Simulation summary

Compound  Symmetry  System  Method  ΔG_pbx (pH 0, 0.34 V) [eV atom⁻¹]  Fraction of atoms, not counting oxygen and hydrogen, that pass into solution or the gas phase at pH 0 and a potential of 0.34 V [%]  PBR based on oxygen-containing solid products (pH 0, 0.34 V)
Co3 Ir5  No. 15  pH: 0  a Pourbaix diagram (r²SCAN, with tabulated energies of ions and oxides)  0.64  38  0.0